compound, space group, case, experiment, method, remark, computed min. direct gap [eV]
neodymium phosphate, "P2_1/c, monoclinic", -, -, B3LYP, 4f levels left out, 7.71
K2Te, Fm-3m, on the r2SCAN+rVV10 structure, -, G0W0 from PBE, -, 3.83
galena (lead sulfide), -, -, "smallest direct gap = 0.41 eV (rocksalt, 300 K, direct)", "HSE06, corrected for spin-orbit coupling", -, 0.35
KBOC, "R3m, rhombohedral", -, -, BEEF-vdW, -, 5.48
antifluorite sodium sulfide, -, -, -, r²SCAN+D4, -, 3.12
rhombohedral BiI3, R-3, on the r2SCAN+rVV10 structure, "smallest direct gap = 1.96 eV (single crystal, spectroscopic ellipsometry)", r²SCAN0, -, 3.94
lorandite (TlAsS2), -, -, "band gap = 2.25 eV (lorandite, single crystal, polarized optical spectroscopy)", r²SCANh, -, 2.54
smithsonite (ZnCO3), R-3c, -, -, PBE0, -, 7.59
magnesium antimonide, "P-3m1, trigonal", -, -, vdW-DF3-opt2, -, 1.10
α-gallium fluoride, -, at the r²SCAN equilibrium geometry, band gap = 9.8 eV, CAM-B3LYP, -, 11.08
copper diphosphide, "P2_1/c, monoclinic", at the r²SCAN equilibrium geometry, -, DD-RSH-CAM with spin-orbit coupling, -, 1.39
tetragonal bismuth oxybromide, "P4/nmm, tetragonal", geometry optimized at the r²SCAN+rVV10 level, "smallest direct gap = 3.0 eV (293 K, optical absorption)", HISS, -, 3.76